Simulation summary

Calculations on the AsCoNb (010) surface (space group Pnma) (3.7-Å-thick slab) with vdW-DF2 yield a calculated bandgap of 0.0 eV.
Calculations on the hexagonal InNi3 (10-10) surface (9.1-Å-thick slab) with BEEF-vdW yield a calculated bandgap of 0.0 eV. Experiment gives bulk InNi3 (P63/mmc) a band gap of 0 eV (a metal, no gap).